Simulation summary

| compound | symmetry | case | method | remark | result | expt. |
|---|---|---|---|---|---|---|
| WSi | P4/nmm | +1% uniaxial strain along [100] | r2SCAN | - | mean atomic volume 14.0 Å³ per atom | - |
| Ge₃Si₁₁ | R3m | uniaxial strain ε = +0.8% along [11̄00] | r2SCAN | - | calculated energy gap 0.68 eV | - |
| Sr₂BaI₆ | R3̄m | - | r2SCAN+rVV10 | - | mean atomic volume 47.2 Å³ per atom | - |
| ZnGeS₂ | P3m1 | using the ZnGeSe₂ cell parameters | HSE06 | - | calculated energy gap 2.01 eV | - |
| AgRhW₂ | I4/mmm | - | PBEsol | - | direction-averaged ρλ 8.742 10⁻¹⁶ Ω m²; ab-plane ρ × λ 7.827 10⁻¹⁶ Ω m²; ρλ product along [001] 11.41 10⁻¹⁶ Ω m²; Hill-averaged Poisson ratio 0.348 | - |
| NiAs-type titanium arsenide | - | - | r2SCAN | - | bulk resistivity at room temperature 34.2 uOhm cm | - |
| PbSn₄SeTe₄ | Cm | - | PBEsol | - | E_f -0.33 eV atom⁻¹ | - |
| Zr4Pt3NiGe4 | R3m | - | r2SCAN | - | E_f -1.04 eV atom⁻¹ | - |
| L10 CuAu | - | +2% strain along the [110] axis, no transverse cell relaxation | HSE06 | - | softest optical mode frequency at q = 0 (negative if unstable) 125.4 cm⁻¹ | - |
| 1T-palladium diselenide | - | - | BEEF-vdW | - | average DOS within approximately ±0.4 eV of the Fermi level 0.429 states/eV per atom | - |
| InPtHfLi | F4̄3m | - | PBEsol | without LO-TO splitting | highest phonon wavenumber at q = 0 (without LO–TO splitting) 378 cm⁻¹ | - |
| ZnPd₃Ag₂ | P4/mmm | - | HISS+SOC | - | mean atomic volume 15.6 Å³ per atom | - |
| Zr₆Mo₂TiN₃ | C2/m | - | r2SCAN | - | mean atomic volume 16.8 Å³ per atom | - |
| PbNi₂O₄ | Fd3̄m | - | HSE06 | without LO-TO splitting | highest phonon wavenumber at q = 0 (without LO–TO splitting) 644 cm⁻¹ | - |
| platinum digermanide | Pnnm | -2% biaxial strain parallel to (001) | r2SCAN | without LO-TO splitting | highest phonon wavenumber at q = 0 (without LO–TO splitting) 254 cm⁻¹ | - |
| β-strontium cyanamide | R3̄m | - | rev-vdW-DF2 | - | mean atomic volume 17.4 Å³ per atom | volume 17.12 Å³/atom (293 K, diffraction) |